Simulation summary

1. Ag4O(SeO4) (space group I-4): HSE06 hybrid DFT calculated band gap 0.90 eV
2. rhombohedral Mg3Cu4In2 (space group R-3m, #166): r2SCAN meta-GGA density 6.05 g/cm³, energy above competing phases 51 meV/atom, cohesive energy 2.92 eV/atom, states at Fermi level 0.27 per eV per atom
3. Eu2SF2 (space group P-3m1): r2SCAN meta-GGA (remark: the magnetic order is undecided) largest atomic moment 6.72 μB, magnetisation 1.63 T, lead of parallel spins over the best other order 0.0 meV per magnetic atom
4. MoSe2: monolayer MoSe2 with 3 H added and 2 Se removed, structure 81dd48: r2SCAN meta-GGA energy from the start -0.20 eV
5. alpha-strontium uranate: r2SCAN meta-GGA formation energy -3.45 eV per atom [lab value: formation enthalpy = -1990.3 kJ/mol (α, 298.15 K, solution calorimetry)]
6. rhombohedral K3Na3La4O9 (space group R3m, #160): r2SCAN meta-GGA net magnetic moment 0.00 μB per atom
7. tetragonal rubidium tetrabromopalladate (Rb2PdBr4) (space group I4/mmm, #139), (112) slab: r2SCAN+rVV10 surface energy 0.19 J/m²
8. rhombohedral ScTiN2(10-14) (space group R-3m, #166): DFT (PBE) barrier to splitting gaseous H2 in PBE 0.63 eV, barrier to splitting adsorbed H2 in PBE 0.71 eV, transition-state energy for splitting H2 in PBE 0.63 eV, adsorption energy of whole H2 in PBE -0.08 eV, energy of H2's fragments side by side in PBE 0.60 eV
9. BAs, doped with 10^18.75 cm⁻³ Be, grown at 900 °C with anion share 0.1: HSE (25% exact exchange, 33% in cubic BN) defect energies in mass action log10 of the holes per cm³ 18.75, log10 of the solubility per cm³ 19.07, supersaturation -0.149 eV
10. titania(B): r2SCAN+rVV10 formation energy -3.37 eV per atom [lab value: TiO2 (phase not stated): formation enthalpy = -944.7 kJ/mol (298 K)]
11. LuNi2B2C (space group I4/mmm), interstitial H: r2SCAN meta-GGA binding energy of one added H atom -0.69 eV, volume that one added H atom takes up 3.3 Å³, change of the cell's net moment with one H atom added 0.00 μB
12. tetragonal BaO2 (space group I4/mmm): r2SCAN+rVV10 volume 16.3 Å³ per atom [lab value: volume = 16.52 Å³/atom (diffraction)]
13. InP with 2×10¹⁴ cm⁻³ Cd at +0.5% strain: VASP (r2SCAN) binding energy 43.3 meV, rms radius 2.38 nm, freeze-out temperature 66.2 K
14. AgCd3Te4 (space group P-43m): DFT (PBE) net magnetic moment 0.00 μB per atom
15. Na2PbHg3Cl12 (space group C2/m): HSE06+D3, of the electrons alone, at long wavelengths refractive index 1.779, birefringence 0.157
16. TiN/HfO2 (1.8 nm)/SiO2 (0.7 nm) gate stack with 3 vacancies in the oxygen plane, 4 vacancies in the contact plane and 1 C in the second plane: our DFT code (r2SCAN) threshold voltage -0.326 V, log10 of the gate leakage -1.26 A/cm², effective work function 3.88 eV